Simulation summary

- Al6Ti7 [R-3m]: DFT (r2SCAN) cell volume per atom 16.4 Å^3/atom
- B4CeFe3O12 [R32]: r2SCAN+U net magnetic moment μ 0.00 μ_B/atom
- Ag7Pt5 [P-3m1]: r2SCAN+rVV10 crystal density 15.02 g/cm3, energy relative to the most stable decomposition products 2 meV/atom, cohesive energy 4.43 eV atom⁻¹, Fermi-level density of states 0.37 per eV per atom
- BaTe3Zr [Pnma]: hybrid DFT (HSE06) (remark: k-mesh untested) lattice thermal conductivity along the a axis at room temperature from the Boltzmann transport equation with HSE06 0.84 W/m·K, b-axis lattice thermal conductivity at room temperature (HSE06, phonon BTE) 1.99 W/m·K, κL,c (300 K, BTE, HSE06) 0.68 W/m·K, mean lattice contribution to the thermal conductivity at room temperature with all elements monoisotopic (Boltzmann equation, HSE06) 1.18 W/m·K, largest eigenvalue of the κl tensor at room temperature (HSE06 + BTE) 1.99 W/m·K
- Cu3LaS3 [P-31m]: hybrid DFT (HSE06) calculated bandgap energy 2.24 eV
- AsP3Sn2Zn2 [C2]: r2SCAN, of the electrons alone, at long wavelengths optical birefringence 0.044, refr. index 3.344
- BeMgO4Zn2 [Pmn21], temperature: 300: DFT (r2SCAN) phonon thermal conductivity κph in the direction where it is highest, from the Boltzmann equation with r2SCAN at room temperature 23.45 W/m·K, isotope-pure κph at room temperature, averaged over directions (BTE, r2SCAN) 22.71 W/m·K, proportion of heat-carrying phonon scattering due to four-phonon interactions in an r2SCAN BTE calculation at room temperature 5.0 %, MFP below which phonons contribute 50% of κ_lat at room temperature (r²SCAN, BTE) 134.2 nm, lattice thermal conductivity along the a axis at room temperature from the Boltzmann transport equation with r2SCAN 23.45 W/m·K, b-axis lattice thermal conductivity at room temperature from the Boltzmann transport equation with r2SCAN 18.95 W/m·K
- rock-salt LaTe [Fm-3m]: r2SCAN+rVV10 modulus of rigidity 24 GPa, Young's modulus E 64 GPa
- CrNb4Si3(1 1 1) slab [I4/mcm], no spin: DFT (PBEsol) E_vac − EF 4.27 eV
- ilmenite-type LiNbO3 [R-3]: HSE06+D3 cell volume per atom 10.7 Å^3/atom; vs expt.: volume 11.26 Å³/atom (diffraction)
- chalcopyrite As2MgSn: Boltzmann equation in the hybrid HSE06 coherence (tunnelling) conductivity normalised to total κL at room temperature (HSE06 + BTE) 0.84 %, ratio of maximum to minimum directional lattice thermal conductivity at room temperature from the Boltzmann transport equation with HSE06 1.06, lattice contribution to the thermal conductivity at room temperature, minimized over direction (Boltzmann equation, HSE06 hybrid functional) 13.65 W/m·K, average phonon linewidth as a percentage of frequency at room temperature from a BTE calculation at the HSE06 level 0.70 %, HSE06-BTE ⟨κl⟩ at room temperature 13.94 W/m·K, orientation-averaged phonon thermal conductivity at room temperature for a crystallite size of 20 nm, calculated with the HSE06 hybrid functional 2.44 W/m·K
- GeMg2N4Si(1 1 0) slab [Pmn21]: DFT (r2SCAN) specific surface energy 1.71 J/m2
- AsMnNi6 [Fm-3m]: r2SCAN+rVV10 bandwidth of hyperbolic dispersion 0.00 eV, C* value in CIELAB colour space 2, lightness L* 82, CIELAB red–green component -1, b* value 1, minimum plasma energy over polarizations 3.80 eV
- PuRh2Si2 [I4/mmm]: DFT (r2SCAN) bandwidth of hyperbolic dispersion 0.00 eV, C* value in CIELAB colour space 8, lightness L* 77, CIELAB red–green component 1, b* value 8, minimum plasma energy over polarizations 1.80 eV
- AlBi3O6(1 1 0) slab [Cmc21]: DFT (r2SCAN) ionisation energy 5.55 eV
- AsCs2Te3 [P21/c]: r2SCAN+rVV10 net magnetic moment μ 0.00 μ_B/atom